DFT results

r2SCAN+rVV10 gives the (221̄) Bi₂FeMoO₇ surface (space group Cc, #9) a specific surface energy of 0.78 J m-2.

r²SCAN gives CZr₉ (space group C2/m, #12) an enthalpy of formation of -0.19 eV/atom.

r²SCAN predicts that HfMo₂O₅ (space group C2/m, #12) has an average volume per atom of 11.5 Å³ per atom.

r2SCAN+rVV10 predicts that AgSn2Bi3 (space group R-3m) has an enthalpy of formation of 0.05 eV/atom.

r2SCAN, quasi-harmonic to first order gives C₃Mo₂N₂Ti₃ (space group P6₃/mmc, #194) an average linear CTE at 300 K (r2SCAN) of 5.8 ppm/°C, a mean linear CTE (300–1000 K, r2SCAN) of 7.3 ppm/°C, a thermodynamic Gruneisen parameter γth at T = 300 K from the r2SCAN meta-GGA of 1.81 and a (∂P/∂T)_V at 300 K (r2SCAN) of 5.38 MPa/K.

r²SCAN predicts that β-iron monoboride has a shear elastic modulus of 165 GPa and an E of 401 GPa. As measured, it has a Young's modulus of 350 GPa.

r²SCAN predicts that CuFeO₅V (space group C2/c, #15) has an incompressibility of 112 GPa.

PBEsol predicts that Ni₂Pd₄Te (space group P4/mmm, #123) (remark: the magnetic order is undecided) has a magnetization M of 0.19 μB per atom.

r²SCAN predicts that GaMnZn (space group P4/nmm, #129) has a site magnetic moment (max.) of 3.48 μB, a magnetic polarization J of 0.00 T, a magnitude of the spin polarisation of the Fermi-level density of states of 0.00 % and an E(lowest non-FM order) − E(FM) of -26.2 meV per magnetic atom.

r²SCAN predicts that ScAsO4 (space group I41md) has an enthalpy of formation of -2.29 eV/atom.

r2SCANh gives Be₇H₂₀Mg₃ (space group Pc, #7) a H₂ removal energy averaged over the entire H₂ content of 0.45 eV per molecule and a relative mass loss Δm/m0 on full H₂ removal of 12.91 %.

r2SCAN+rVV10 predicts that LiNO₂Sc₂ (space group P3̄m1, #164) has an incompressibility of 140 GPa.

r²SCAN gives the (112̄0) Co₂InTi surface (space group P6₃/mmc, #194) an electron work function of 4.64 eV.

r2SCAN+DMFT at 600 K, paramagnetic gives B₂MgO₆V₂ (space group Pnnm, #58) (double counting: following, bands: r2scan, kelvin: 600) a calculated energy gap of the paramagnetic state from dynamical mean-field theory of 4.0 eV, a maximum single-axis long-lived local moment of the paramagnetic phase from DMFT of 2.95 μB and a largest DMFT instantaneous local moment m_inst along the spin quantisation axis of 3.01 μB.

r²SCAN gives CuO₃Ru (space group P1̄, #2) a magnetization M of 0.01 μB per atom.

r²SCAN gives Ca₂LaMg₂O₁₂Ta₂Y (space group P1, #1) an incompressibility of 157 GPa.